compound & space group & case & method & remark & result & lab value \\
\hline
Zn2Ge3O8 & C2/m & - & DFT (LDA) & - & volume 10 Å³/atom & Zn2Ge3O8 (P4332): volume 10.65 Å³/atom (diffraction) \\
Hg5SnSe4Te2 & Pmm2 & - & BLYP & doubtful: it includes the strain energy of another functional's geometry & formation energy -0.1 eV/atom & - \\
Sc7Ni2Te2 & Imm2 & - & AM05 & doubtful: it includes the strain energy of another functional's geometry & formation energy -0.6 eV/atom & - \\
SrMnIn3 & Pm-3m & +2% [001] uniaxial strain, lateral dimensions fixed & PBEsol+DMFT & - & largest lasting moment of a d shell in the paramagnet 3.442 μB; largest instantaneous moment of a d shell 3.657 μB & - \\
YV2O6 & P-31m & - & DFT (r2SCAN) & - & net magnetic moment 0.1 μB/atom & - \\
Cs2NiRhS4 & P2/c & [010] axis strained uniaxially by -2% & PBEsol+DMFT & - & largest lasting moment of a d shell in the paramagnet 0.660 μB; largest instantaneous moment of a d shell 1.216 μB; mass enhancement of the quasiparticles 1.877 & - \\
Ge3SeTe2 & Pmmn & -1.2% uniaxial strain along [100] & hybrid DFT (HSE06) & - & calculated smallest direct gap 0.679 eV & - \\
Sc2TeS & R3m & -1% biaxial strain in the (10-10) plane & DFT (r2SCAN) & - & volume 21 Å³/atom & - \\